First-principles data

| formula | symmetry | case | theory | result | experimental value |
|---|---|---|---|---|---|
| AgNO$_{3}$ | R$\bar{3}$c | - | PBEsol | lowest optical phonon at the zone centre (negative if imaginary) 17.96 cm⁻¹ | - |
| wurtzite ZnO | - | under an applied pressure of 4 GPa | PET-OMAD-S (machine-learned potential) | elastic constant C44 30.63 GPa; Poisson's ratio (Hill average) 0.398; longitudinal speed of sound in a polycrystal 5.934 km/s; transverse speed of sound in a polycrystal 2.446 km/s; elastic Debye temperature 365.1 K | ZnO (P63mc) at ambient pressure: longitudinal speed of sound = 6.33 km/s; ZnO (wurtzite, P63mc) at ambient pressure: C44 = 42 GPa, Poisson's ratio = 0.356 (Voigt average from measured single-crystal stiffnesses), Debye temperature = 416 K (extrapolated to 0 K); ZnO (zincite, P63mc) at ambient pressure: transverse speed of sound = 2.95 km/s |
| GaAl2BN4 | I-42m | -0.8% biaxial strain in the (100) plane | PET-MAD-S 1.6+D3(BJ) (machine-learned potential) | energy relative to the unstrained cell 1.261 meV/atom; mean in-plane stress, positive in tension -2.899 GPa | - |
| NbRuPtTi | P4mm | - | r²SCAN | volume 15.5 Å³/atom | - |
| AgGaSn | R3m | - | PET-MAD-S 1.6 (machine-learned potential) | elastic constant C11 53.55 GPa; elastic constant C12 52.75 GPa; elastic constant C13 56.83 GPa; elastic constant C33 85.94 GPa; elastic constant C44 -5.88 GPa | - |
| zinc blende InP | F$\bar{4}$3m | +2% equibiaxial strain in (111), other strain components zero | GFN1-xTB (tight binding) | energy relative to the unstrained cell 9.969 meV/atom; mean in-plane stress, positive in tension 2.861 GPa | - |
| TiNi$_{2}$Sn | Fm$\bar{3}$m | under an applied pressure of 2 GPa | LDA | volume 13.2 Å³/atom | TiNi2Sn (Fm-3m) at ambient pressure: volume = 14.11 Å³/atom (diffraction) |
| GeCoSi | F$\bar{4}$3m | - | PBEsol | density 6.556 g/cm³; mean distance to the nearest neighbour 2.359 Å; lattice constant a 5.448 Å; mean distance from the Ge site to its 4 nearest neighbours 2.359 Å | - |